Simulation summary

| Formula | Space group | System | Theory | Result | experiment |
|---|---|---|---|---|---|
| La3AlC | Pm-3m | +3% biaxial strain in the (001) plane | r²SCAN | density of electronic states g(E) within roughly 0.2 eV on either side of the Fermi level 0.595 states/eV per atom | - |
| orthorhombic ferric arsenate (FeAsO4) | Cmcm | - | MACE-MPA-0 (machine-learned potential) | volume per atom 12.3 Å3/atom | FeAsO4 (P21/c): volume 12.36 Å³/atom (diffraction) |